Simulation summary

## Zr4Ir3PtGa2Al2 (Imm2)
PET-OMAD-S (machine-learned potential) results
energy of formation: -0.82 eV/atom

## Bi2SSe2 (Pnma, no. 62)
DFT (PBEsol) results
energy of formation: -0.38 eV/atom

## AuRh2Mg8 (C2/m, no. 12)
BEEF-vdW results
remark: doubtful: it includes the strain energy of another functional's geometry
energy of formation: -0.36 eV/atom

## La2Ba2Si3Ge (Cm, no. 8)
r2SCAN meta-GGA results
energy of formation: -0.70 eV/atom

## RhAuGeS4 (Imma, no. 74)
r2SCAN meta-GGA results
energy of formation: -0.42 eV/atom

## InGaAl4Sb4As2 (Cm)
PBEsol+D3 results
remark: doubtful: it includes the strain energy of another functional's geometry
energy of formation: -0.17 eV/atom

## RuLiO3 (Pnma, no. 62)
r2SCAN meta-GGA results
energy of formation: -1.40 eV/atom

## LiSrBO3 (P21/c)
HSE06 hybrid DFT results
energy of formation: -2.73 eV/atom

## Sn2Ba4SiGe9 (Cm, no. 8)
HSE06 hybrid DFT results
remark: doubtful: it includes the strain energy of another functional's geometry
energy of formation: -0.29 eV/atom

## BiPd7Te2 (I4/mmm, no. 139)
r²SCAN+SOC results
remark: doubtful: it includes the strain energy of another functional's geometry
energy of formation: -0.22 eV/atom

## ScPoBr (Pmmn, no. 59)
BEEF-vdW results
energy of formation: -1.34 eV/atom

## In2SeS (P2/m, no. 10)
r2SCAN meta-GGA results
remark: doubtful: it includes the strain energy of another functional's geometry
energy of formation: -0.65 eV/atom

## brannerite Ti2UO6
DFT (PBEsol) results
energy of formation: -3.15 eV/atom
measured: formation enthalpy -2978 kJ/mol (for the composition U₀.₉₇Ti₂.₀₃O₆, at 298 K, by oxide melt solution calorimetry)

## Hg4Au3AgSe4 (P-1, no. 2)
r2SCAN meta-GGA results
remark: doubtful: it relaxed to a cell whose proportions differ from the given one's by over 8%
energy of formation: -0.14 eV/atom

## GdInO3 (P63cm)
SCAN+rVV10 results
remark: doubtful: it includes the strain energy of another functional's geometry
energy of formation: -2.86 eV/atom

## Cu2GeTe3 (Cmc21)
r²SCAN+D3(BJ) results
remark: doubtful: it includes the strain energy of another functional's geometry
energy of formation: -0.08 eV/atom
measured: Cu2GeTe3 (phase not stated): formation enthalpy -92 kJ/mol, or -0.159 eV/atom (298 K, EMF)

## MgAg2GeSe4 (I-4)
PET-OMat-S (machine-learned potential) results
energy of formation: -0.47 eV/atom

## CuSc2Mg2 (I4/mmm, no. 139)
r2SCAN meta-GGA results
energy of formation: -0.15 eV/atom

## Zn2SiO4-V (Imma, no. 74)
rev-vdW-DF2 results
remark: doubtful: it includes the strain energy of another functional's geometry
energy of formation: -2.10 eV/atom
measured: Zn2SiO4 (R-3): formation enthalpy -1644 kJ/mol, or -2.434 eV/atom

## RuIr2Co2 (P-3m1)
mBEEF results
remark: doubtful: it includes the strain energy of another functional's geometry
energy of formation: 0.00 eV/atom

## AlW2 (P-3m1, no. 164)
SevenNet-l3i5 (machine-learned potential) results
energy of formation: 0.08 eV/atom

## VWAsP (Pmn21)
r²SCAN+D3(BJ)-ATM results
energy of formation: -0.51 eV/atom

## Zn4RuSc2 (P4/nmm, no. 129)
HSE06 hybrid DFT results
remark: doubtful: it includes the strain energy of another functional's geometry
energy of formation: -0.45 eV/atom

## Au3CuIn (Pmmn)
vdW-DF-cx results
remark: doubtful: it includes the strain energy of another functional's geometry
energy of formation: -0.05 eV/atom

## Sc6CuSe2 (P-62m)
r2SCAN meta-GGA results
energy of formation: -0.83 eV/atom

## Ni6SiGe (Fm-3m, no. 225)
r2SCAN meta-GGA results
energy of formation: -0.35 eV/atom

## SnAu (Pm-3m)
PET-MAD-S 1.6 (machine-learned potential) results
energy of formation: 0.06 eV/atom
measured: SnAu (P63/mmc): formation enthalpy -30.5 kJ/mol (at 273 K, by metal solution calorimetry)

## FePt2Pd2Ni3 (P2/m)
rMS-RPBEl results
remark: doubtful: it includes the strain energy of another functional's geometry
energy of formation: -0.10 eV/atom

## GaTa4Te4S4 (F-43m, no. 216)
MS1 results
energy of formation: -0.68 eV/atom

## Ga3Rh2IrFe3Ti2Hf (Cm, no. 8)
DFT (PBEsol) results
energy of formation: -0.65 eV/atom

## SiC (Cm, no. 8)
DFT (PBEsol) results
energy of formation: 0.47 eV/atom
measured: SiC (β, cubic, F-43m): formation enthalpy -65.3 kJ/mol (298 K)

## AgSnInSe3 (Cmcm)
DFT (PBEsol) results
energy of formation: -0.34 eV/atom